Simulation summary

1. AuGa2 (space group Fm-3m): PBEsol DOS near E_F (about ±0.2 eV) 0.307 states/eV per atom, avg. Fermi velocity v_F 11.19 10⁵ m/s, VRH shear modulus G 19.02 GPa, Young's modulus (Voigt–Reuss–Hill average) 53.20 GPa, stiffness matrix element C11 102.7 GPa, stiffness matrix element C12 79.48 GPa
2. zinc-blende CuCl (space group F-43m): PBEsol stiffness matrix element C44 15.09 GPa, ν_H 0.422, longitudinal wave speed c_L in a polycrystal 4.180 km/s, S-wave velocity of the polycrystalline material 1.531 km/s, Debye characteristic temperature from elastic data 195.8 K; vs lab value: C44 = 13.6 GPa (single crystal, 300 K), Poisson's ratio = 0.396 (zincblende, Hill average from single-crystal stiffnesses, ultrasonic pulse), longitudinal speed of sound = 3.512 km/s (zincblende, Hill average from single-crystal stiffnesses, ultrasonic pulse), transverse speed of sound = 1.456 km/s (zincblende, Hill average from single-crystal stiffnesses, ultrasonic pulse), Debye temperature = 180 K (from elastic constants, from measured elastic constants with the piezoelectric term)
3. AgAlS2 (space group P3m1): PBE calculated lowest direct band-gap energy E_dir 1.805 eV; vs lab value: AgAlS2 (I-42d): band gap = 3.13 eV (single crystal, room-temperature gap)
4. SrGaSiH (space group P3m1), +1% biaxial strain in the (0001) plane: PBE+D3(BJ) (remark: doubtful: the gap is so narrow that the bands may be inverted) directional harmonic mean hole mass ⟨1/m_h*⟩⁻¹ 0.535 m₀
5. SnSi2 (space group I41/amd): GFN1-xTB (tight binding) (remark: doubtful: it relaxed to a cell whose proportions differ from the given one's by over 8%) average volume per atom 17.7 Å3/atom
6. FeAs2 (space group Pnnm): PBEsol (remark: doubtful: the gap is so narrow that the bands may be inverted) directional harmonic mean hole mass ⟨1/m_h*⟩⁻¹ 0.614 m₀
7. Zn2STe (space group P-4m2), +3% biaxial strain in the (001) plane, other dimensions held: HSEsol calculated lowest direct band-gap energy E_dir 1.739 eV
8. InAl2P3 (space group I-4m2): PBEsol wavenumber of the lowest-lying optical phonon at the Brillouin zone centre (negative if imaginary) 84.54 cm-1, isotropic average of the lattice thermal conductivity tensor at 300 K 28.49 W/m-K, lattice contribution to the thermal conductivity normal to the c axis at 300 K 33.45 W/m-K, average lattice thermal conductivity of the isotopically pure crystal at 300 K 28.55 W/m-K
9. zincblende BP, at 8 GPa: PBE+D4 average volume per atom 10.9 Å3/atom; vs lab value: BP (F-43m) at ambient pressure: volume = 11.77 Å³/atom (diffraction)
10. TiSiO4 (space group F-43m): PBE calculated lowest direct band-gap energy E_dir 4.312 eV
11. Al3P2Sb (space group I-4m2), -0.8% biaxial strain in the (001) plane: GLLB-SC (remark: doubtful) directional harmonic mean hole mass ⟨1/m_h*⟩⁻¹ 0.394 m₀
12. Au2S (space group Pn-3m), at 1 GPa: PBEsol (remark: without LO-TO splitting) ω_max(Γ) 417 cm-1